Calculated properties

r2SCAN predicts that orthorhombic MgLa2Co2 [Immm] has an E_f of 0.1 eV per atom.
HSE06 gives tetragonal ordered Hf0.5Ti1.5Pd [P4mm] (remark: doubtful: it includes the strain energy of another functional's geometry) an E_f of -0.5 eV per atom.
MACE-MPA-0 (machine-learned potential) gives tetragonal Ti8Ta [I4/mmm] (remark: doubtful: it relaxed to a cell whose proportions differ from the given one's by over 8%) an E_f of 0.1 eV per atom.
LDA predicts that cubic RuFeCoGa [F-43m] (remark: doubtful: it includes the strain energy of another functional's geometry) has an E_f of -0.1 eV per atom.
r²SCAN+rVV10 predicts that triclinic ordered Sn0.5Ge0.5Se0.875S0.125 [P1] has an E_f of -0.4 eV per atom.
LDA gives orthorhombic K2S3 (dipotassium trisulfide) [Cmc21] (remark: doubtful: it includes the strain energy of another functional's geometry) an E_f of -0.9 eV per atom. In experiments on K2S3 (Cmc21), the formation enthalpy is -467 kJ/mol (at 298 K, from a table of recommended values).
vdW-DF2 gives trigonal TiV5S6 [P-31m] an E_f of -0.9 eV per atom.
HSE06 gives triclinic ZnGa2S2Se2 [P1] an E_f of -0.8 eV per atom.
r2SCAN gives orthorhombic ordered Cd0.75Hg0.25S0.5Se0.25Te0.25 [Amm2] an E_f of -0.6 eV per atom.
HSE06 gives MnFeSn4 [I422] (remark: doubtful: it includes the strain energy of another functional's geometry) an E_f of 0.1 eV per atom.
revTPSS predicts that monoclinic BiSbIn6S12 [Pm] (remark: doubtful: it includes the strain energy of another functional's geometry) has an E_f of -0.5 eV per atom.
TM predicts that tetragonal ordered BaIn2.5AlGa0.5 [P-4m2] (remark: doubtful: it includes the strain energy of another functional's geometry) has an E_f of -0.3 eV per atom.
SCAN+rVV10 gives triclinic SrMg5SeS5 [P1] (remark: doubtful: it includes the strain energy of another functional's geometry) an E_f of -1.8 eV per atom.
r2SCAN gives orthorhombic BaSr3PBr5 [Imm2] an E_f of -2.3 eV per atom.
PBEsol gives orthorhombic Pt3AgCu4 [Pmm2] an E_f of -0.1 eV per atom.
r2SCAN gives rhombohedral ordered Ga0.75Al0.25As0.75Sb0.25 [R3m] an E_f of -0.4 eV per atom.
HSE06 gives orthorhombic IrRh3 [Pmmm] (remark: doubtful: it includes the strain energy of another functional's geometry) an E_f of 0.0 eV per atom.
rVV10 predicts that monoclinic CePd2Al2In6 [C2/m] (remark: doubtful: it includes the strain energy of another functional's geometry) has an E_f of -0.3 eV per atom.
BEEF-vdW gives Zr6C5O [C2/m] (remark: doubtful: it includes the strain energy of another functional's geometry) an E_f of -1.3 eV per atom.
r²SCAN+rVV10 gives Y2Ni3 [Cmce] an E_f of -0.4 eV per atom.
HSE06 gives orthorhombic Pt3Ni [Pmmm] (remark: doubtful: it includes the strain energy of another functional's geometry) an E_f of -0.2 eV per atom.
PBEsol predicts that MgTaNi2 [P4/mmm] has an E_f of -0.2 eV per atom.
PBEsol gives trigonal BaLaNi2As2 [P-3m1] an E_f of -0.9 eV per atom.
PBEsol predicts that Au3Ag2 [P4/m] has an E_f of -0.1 eV per atom.